1. BiMg3Pd4 [R-3m]: r²SCAN+rVV10 formation energy from the elements -0.57 eV atom⁻¹
2. MgVO3 [Cmcm]: r²SCAN, with HSE06's ε∞ wavenumber of the highest vibrational mode at the Brillouin zone center with TO–LO splitting 1086 cm^-1
3. B3Ca4N6Na [Im-3m]: HSE06 lattice contribution to the thermal conductivity at 300 K, maximum over all directions (Boltzmann transport, HSE06) 2.53 W/m·K
4. Fe5IrSi2 [R3m]: phonons alone in PBEsol, with the spins held in order, at 300 K phonon-limited electrical resistivity at 300 K 14.27 μΩ·cm, phonon-limited electron mean free path at 300 K 16.0 nm
5. G-phase Ge7Mg6Ni16: r2SCAN proportion of the positive part of the thermal expansion coefficient α at 300 K cancelled by phonons with Grüneisen parameter γ < 0, from the r2SCAN functional 0.00 %, α_V/3 at 300 K (r2SCAN, full QHA) 13.7 10⁻⁶/K, estimated high-temperature thermal pressure coefficient (r2SCAN) 5.84 MPa/K
6. CaOSZn [P6_3mc]: HSE06 lattice contribution to the thermal conductivity at 300 K, maximum over all directions (Boltzmann transport, HSE06) 7.14 W/m·K
7. GaO3Sc [C2/m]: r2SCAN electron effective mass in the lightest direction 0.42 mₑ, m*_e along the heaviest axis 0.62 mₑ, interband spacing to the next-higher band at the electron band edge 0.55 eV, minimum energy separation to the next conduction band for states near the CBM 0.47 eV, energy of the lowest opposite-spin conduction state above the conduction band minimum 0.00 eV, effective hole mass m_h* along the direction of smallest mass 1.44 mₑ
8. Y7Pt2Se2 [Imm2]: r²SCAN+rVV10 r2SCAN BTE mean free path Λ_50 at 50% thermal conductivity accumulation at 300 K 22.0 nm, 4-phonon to total scattering rate ratio for heat-carrying modes (phonon BTE, r2SCAN, 300 K) 6.3 %
9. As2PdSm2 [P6_3/mmc]: r2SCAN V/N 23.2 Å3/atom
10. SrZn2O3 [Cmc21]: HSEsol magnetic moment 0.00 μB per atom
11. Mg5N4Zn [Pmmn]: r²SCAN+rVV10 V/N 12.1 Å3/atom
12. O4SbTl [P2_1/c], element: Tl: r²SCAN, harmonic square root of the one-axis MSD of thallium atoms at 298 K calculated with the r²SCAN functional 0.082 angstrom
13. Ge2Y [Cmmm]: r2SCAN principal plasma energy ratio ħω_p,mid/ħω_p,max 0.91, solar absorptivity of a planar surface 39 %, daylight transmittance at a film thickness of 10 nm 23.1 %, quasi-static Q_LSPR (−ε_1/ε_2) at 555 nm 0.18, R at 555 nm 56 %, absolute reflectance anisotropy between polarizations at 555 nm 3 points
14. SSc2 (001) [P4/nmm]: r2SCAN specific surface energy 0.57 J/m²
15. Se5Th2 [Pbcn]: r²SCANh computed band gap 1.56 eV
16. CaRhSi2 [Cmcm]: r2SCAN magnetic moment 0.00 μB per atom
17. Co2Fe7 (12-33) [P-3m1]: r2SCAN electron work function 4.18 eV
18. LiVSiO4 [Cmcm]: r²SCAN+U magnetic moment 0.00 μB per atom
19. Te2Se [P63mc]: rev-vdW-DF2 magnetic moment 0.00 μB per atom
20. CrB-type GeSr: r2SCAN rigidity modulus 31 GPa, Young's modulus 74 GPa
21. hexagonal ZnIn2S4 [P-3m1]: HSE06+D3 computed band gap 1.03 eV [experiment: ZnIn2S4 (hexagonal layered, P63mc): band gap 2.29 eV (powder, UV-Vis diffuse reflectance)]
22. chalcopyrite ZnSnAs2 [I-42d], (110) surface: r2SCAN E_vac − E_VBM 5.07 eV
23. Bi3InO16Ta4 [P1]: HSE06 magnetic moment 0.00 μB per atom
24. BNiTa [Cmcm]: the bands' velocities (r²SCAN, with PBEsol's spin-orbit correction) Drude plasma frequency from r2SCAN, SOC-corrected where applicable 3.46 eV
25. Rb2Zn3S4 [Ibam]: r2SCAN mass per unit volume 3.81 g cm⁻³, signed distance to the hull of all other phases (positive above) -25 meV atom⁻¹, E_coh 3.13 eV atom⁻¹
26. double perovskite GeLa2MgO6: r²SCAN+rVV10 max. principal κ_L (300 K, BTE, r2SCAN) 4.10 W/m·K
27. B4NbSm (10-13) [P6/mmm]: r2SCAN specific surface energy 2.49 J/m²
28. PbSSc3 [Pnma]: r2SCAN magnetic moment 0.00 μB per atom
29. Mg2ZnAs2 [P3m1]: HSE06 V/N 20.1 Å3/atom
30. LiPd6Ti [P4/mmm]: phonons alone in r²SCAN, at 300 K r2SCAN electron mean free path at 300 K, including any spin-orbit correction 4.6 nm, r2SCAN electron-phonon resistivity at 300 K, SOC-corrected where applicable 28.27 μΩ·cm
31. Li3NbS4 [P-43m]: PBE0 E_g (PBE0) 4.50 eV
32. GdTiO3 [Pnma]: r2SCAN V/N 11.7 Å3/atom